{"formula": "Cd4HgS4Te", "sg": "Imm2", "xc": "Stillinger-Weber (force field)", "atomic volume [Å³ per atom]": 26.5}
{"formula": "SnGeSi5C3", "sg": "Cm", "xc": "DFT-PBEsol", "atomic volume [Å³ per atom]": 15.0}
{"formula": "MgHg4SSe4", "sg": "Cm", "xc": "PET-MAD-S 1.6 (machine-learned potential)", "atomic volume [Å³ per atom]": 28.3}
{"formula": "BaCdSe2O8", "sg": "P-1", "xc": "MACE-MPA-0 (machine-learned potential)", "atomic volume [Å³ per atom]": 15.5}
{"formula": "Zr4Ag4Si3Ge5", "sg": "I4mm", "xc": "DFT-PBEsol", "atomic volume [Å³ per atom]": 17.2}
{"formula": "intermetallic TiNi2Al", "sg": "Fm-3m", "xc": "DFT-PBEsol", "atomic volume [Å³ per atom]": 12.4}
{"formula": "IrNi6CuAg4", "sg": "Imm2", "xc": "DFT-PBEsol", "atomic volume [Å³ per atom]": 12.9}
{"formula": "Y5Bi4Se (yttrium bismuth selenide)", "sg": "I4/m", "xc": "DFT-r2SCAN", "atomic volume [Å³ per atom]": 30.1}
{"formula": "InAg3Ga4S8 (indium silver gallium sulfide)", "sg": "P4/m", "xc": "DFT-r2SCAN", "atomic volume [Å³ per atom]": 21.1}
{"formula": "intermetallic Sc2Mn3Zn2Cd2", "sg": "Fmm2", "xc": "r2SCAN+rVV10", "atomic volume [Å³ per atom]": 15.4}
{"formula": "Ti2F3Br3", "sg": "Amm2", "xc": "HSE06+D3", "atomic volume [Å³ per atom]": 24.3}
{"formula": "intermetallic CaMgZn2Al", "sg": "I-4m2", "xc": "DFT-PBEsol", "atomic volume [Å³ per atom]": 20.2}
{"formula": "Rb2PdCl3I", "sg": "Amm2", "xc": "PET-MAD-S 1.6+D3(BJ) (machine-learned potential)", "atomic volume [Å³ per atom]": 33.5}
{"formula": "Bi2Sb2STe5", "sg": "P2/m", "xc": "HSE06+D3", "atomic volume [Å³ per atom]": 31.9}
{"formula": "intermetallic TaPt4", "sg": "I4/m", "xc": "r2SCAN+SOC", "atomic volume [Å³ per atom]": 15.5}
{"formula": "Ba4HfZrO8 (barium hafnium zirconium oxide)", "sg": "Cmmm", "xc": "DFT-r2SCAN", "atomic volume [Å³ per atom]": 16.8}
{"formula": "intermetallic TiTa2Mn3", "sg": "P4/mmm", "xc": "DFT-PBEsol", "atomic volume [Å³ per atom]": 13.5}
{"formula": "LiSrSb (lithium strontium antimonide)", "sg": "P4/nmm", "xc": "DFT (LDA)", "atomic volume [Å³ per atom]": 25.9, "experiment": "LiSrSb (Pnma): volume 27.29 Å³/atom (diffraction)"}
{"formula": "Cs2PtF4Cl2", "sg": "I4/mmm", "xc": "SevenNet-0 (machine-learned potential)", "atomic volume [Å³ per atom]": 24.2}
{"formula": "cobalt sesquiselenide", "sg": "R-3c", "xc": "SevenNet-0 (machine-learned potential)", "atomic volume [Å³ per atom]": 16.6}
{"formula": "TiSiGe", "sg": "Pm", "xc": "DFT-r2SCAN", "atomic volume [Å³ per atom]": 15.1}
{"formula": "NaLiB2C2", "sg": "Pmm2", "xc": "DFT-PBEsol", "atomic volume [Å³ per atom]": 8.7}
{"formula": "MoNiGe (molybdenum nickel germanide)", "sg": "Pnma", "xc": "PET-OMat-S (machine-learned potential)", "atomic volume [Å³ per atom]": 13.6}
{"formula": "NbMoSe4 (niobium molybdenum selenide)", "sg": "Cm", "xc": "GFN1-xTB (tight binding)", "remark": "doubtful: it relaxed to a cell whose proportions differ from the given one's by over 8%", "atomic volume [Å³ per atom]": 18.6}